* Th2SnO5 (space group No. 11): r²SCAN computed Eg 1.69 eV
* MgAl6As4Se4 (space group No. 216): HSE computed Eg 2.15 eV
* KLa2GdO4I2 (space group No. 123): r²SCAN+rVV10 computed Eg 2.80 eV
* PaSiSe (space group Immm): r²SCAN computed Eg 0.00 eV
* In17NbMo2TcO36 (space group No. 1): HSE computed Eg 2.23 eV
* barium platinate (space group No. 194): HSE computed Eg 1.62 eV
* PdHfF8 (space group No. 15): HSE computed Eg 3.63 eV
* LiB26N26 (space group P-1): HSE computed Eg 1.42 eV
* Ag2CdGeSe4 (space group No. 7): HSE computed Eg 1.27 eV
* LiBaPt (space group No. 129): r²SCAN+rVV10 computed Eg 0.00 eV
* Mo3Te2O15 (space group No. 9): HSE computed Eg 2.90 eV
* Be2GeO4 (space group R-3): HSE computed Eg 6.25 eV
* Cu2SiTe3 (space group No. 9): HSE computed Eg 0.88 eV
* LuGaZrSn4O13 (space group No. 12): HSE computed Eg 3.66 eV
* chalcopyrite silver aluminium telluride: HSE computed Eg 2.12 eV [experimental value: band gap = 2.27 eV (300 K, room-temperature measurement quoted from Tell et al.)]
* ScIn5GaAl5TeS17 (space group P1): HSE computed Eg 2.95 eV